Compound  Symmetry  Case  Theory  Remark  Volume [Å³ per atom]  experiment
AlYZn2  P63/mmc  -  HSE  -  19.2  -
low-temperature monoclinic barium bismuth oxide  P21/c  (001) biaxial strain, ε = +2%  r²SCAN  -  17.1  unstrained BaBiO3 (P21/c): volume 16.36 Å³/atom (diffraction)
Al4CCl6O  R3m  -  PET-MAD-S 1.6+D3(BJ) (machine-learned potential)  -  25.7  -
AgO7ScV2  C2  -1.6% axial strain in the [100] direction  GGA-PBEsol  -  13.5  -
C10H4N2S2  P21/c  (010) biaxial strain, ε = +2%  r2SCAN+D3(BJ)  -  12.5  unstrained C10H4N2S2 (P21/c): volume 12.86 Å³/atom (293 K, diffraction)
At3P  R-3  -  HSE06+D3(BJ)  -  36.8  -
AuCoInSb  P-1  -  PET-OMat-S (machine-learned potential)  -  20.3  -
Se2Te2TiZr  P3m1  at 1.5 gigapascals  rev-vdW-DF2  -  24.8  -
Bi4Co3IrTi4  P-43m  -  HSE  -  18.2  -
MgNi7  Fm-3m  -  MACE-MPA-0 (machine-learned potential)  -  11.4  -
Ca3O7Ti2  Cmc21  at 5 gigapascals  GGA-PBEsol  -  11.4  -
Al2Li3PdZr2  P3m1  -  GGA-PBEsol  -  16.5  -
C2H6Zn  P21/c  -  r2SCAN+D3(BJ)  -  9.3  -
Pb2S2SeZn  Cmc21  (001) biaxial strain, ε = -0.5%  PET-OMAD-S (machine-learned potential)  -  27.6  -
AuIn2IrMg4  P-6m2  -  vdW-DF3-opt1  -  19.8  -
PtRh2Sc3  P4/mmm  (001) biaxial strain, ε = -2%  r²SCAN  doubtful: the k-mesh, or the interpolation on it, may be too coarse  16.6  -